Task: estimate the r2SCAN meta-GGA result for Cd2 Ir1 (Fm-3m, cubic).
Answer: resistivity at 300 K 6.2 μΩ cm

Task: estimate the GGA-PBEsol result for Ag3 Ca2 Sc1 (P4/mmm, tetragonal).
Answer: resistivity at 300 K 16.2 μΩ cm

Q: What does r2SCAN meta-GGA give for N3 Ta2 V1 (P63/mmc, hexagonal)?
A: The resistivity at 300 K is 63.3 μΩ cm.

Q: What does GGA-PBEsol give for Rh2 Ru1 Ti1 (P4/mmm, tetragonal)?
A: The resistivity at 300 K is 15.8 μΩ cm.

Task: estimate the GGA-PBEsol result for BaNiSn3 (I4mm).
Answer: resistivity at 300 K 19.6 μΩ cm

Task: estimate the r2SCAN meta-GGA result for SrScZn2Ga2 (P-3m1) (on the lattice of SrYZn2Ga2).
Answer: resistivity at 300 K 30.5 μΩ cm

Q: What does GGA-PBEsol give for Ag1 Ga6 La1 (P4/mmm, tetragonal)?
A: The resistivity at 300 K is 20.3 μΩ cm.

Q: What does r2SCAN meta-GGA give for orthorhombic RuB2?
A: The resistivity at 300 K is 28.9 μΩ cm.
Experiment gives RuB2 (Pmmn) a resistivity of 22.5 μΩ cm (orthorhombic layered, puckered boron honeycomb, 315 K, electrical transport).

Task: estimate the GGA-PBEsol result for Ge3C (P63mc).
Answer: resistivity at 300 K 58.4 μΩ cm

Q: What does r2SCAN meta-GGA give for N1 Ni1 Si1 Y1 (P4/nmm, tetragonal) (with the lattice vectors of LaNiSiN)?
A: The resistivity at 300 K is 39.7 μΩ cm.

Q: What does GGA-PBEsol give for Cu1 Ni1 Ru1 (I4mm, tetragonal)?
A: The resistivity at 300 K is 17.5 μΩ cm.

Task: estimate the r2SCAN meta-GGA result for Ta1 V2 (P-3m1, trigonal) (with the lattice vectors of V2W).
Answer: resistivity at 300 K 37.1 μΩ cm

Q: What does GGA-PBEsol give for MAX-phase Zr2GaC?
A: The resistivity at 300 K is 24.6 μΩ cm.

Q: What does GGA-PBEsol give for Ca1 Cu1 Ru1 Si2 (I-4m2, tetragonal)?
A: The resistivity at 300 K is 22.5 μΩ cm.

Task: estimate the r2SCAN meta-GGA result for ordered Ca0.5Sr1.5Zn (P4mm, tetragonal).
Answer: resistivity at 300 K 26.9 μΩ cm

Task: estimate the GGA-PBEsol result for ordered In0.5Ga0.5Te (P4/mmm, tetragonal) (under 1.5 GPa).
Answer: resistivity at 300 K 20.7 μΩ cm

Q: What does GGA-PBEsol give for ordered Ta0.75Nb0.25W (Cmmm, orthorhombic)?
A: The resistivity at 300 K is 5.6 μΩ cm.

Task: estimate the GGA-PBEsol result for Ag1 Mo1 Ni2 (Pmm2, orthorhombic) (with the lattice vectors of MoRuNi2).
Answer: resistivity at 300 K 51.1 μΩ cm

Q: What does GGA-PBEsol give for Mo1 Nb4 Ti1 (P-3m1, trigonal)?
A: The resistivity at 300 K is 30.7 μΩ cm.

Q: What does r2SCAN meta-GGA give for Ge1 La1 P1 Ru2 (I4mm, tetragonal) (with the lattice vectors of SrRu2GeP)?
A: The resistivity at 300 K is 31.3 μΩ cm.

Q: What does r2SCAN meta-GGA give for C1 Hf2 N1 (Pmmn, orthorhombic)?
A: The resistivity at 300 K is 11.3 μΩ cm.

Q: What does GGA-PBEsol give for C2 Hf4 Sn1 Zn1 (P-6m2, hexagonal)?
A: The resistivity at 300 K is 24.7 μΩ cm.

Task: estimate the r2SCAN meta-GGA result for In1 Li2 Pt1 (P4/mmm, tetragonal).
Answer: resistivity at 300 K 13.5 μΩ cm

Task: estimate the GGA-PBEsol result for Al1 Ga2 Sr2 (Immm, orthorhombic).
Answer: resistivity at 300 K 58.0 μΩ cm